Calculated properties

With DFT-r2SCAN, we obtain for NiZn3 (space group I4/mmm) a volume of 12.6 Å³/atom.

Calculations on Cd2ZnTe2Se (space group Cmc21) with DFT-r2SCAN yield a volume of 30.6 Å³/atom.

Calculations on Ca$_4$TiN$_4$ (space group P$\bar{1}$, No. 2) with DFT-HSE06 yield a volume of 15.6 Å³/atom. In experiments on Ca4TiN4 (P-1), the volume is 15.77 Å³/atom (diffraction).

With DFT-r2SCAN, we obtain for Ba$_6$CuAg (space group P$\bar{3}$1c, No. 163) a volume of 54.0 Å³/atom.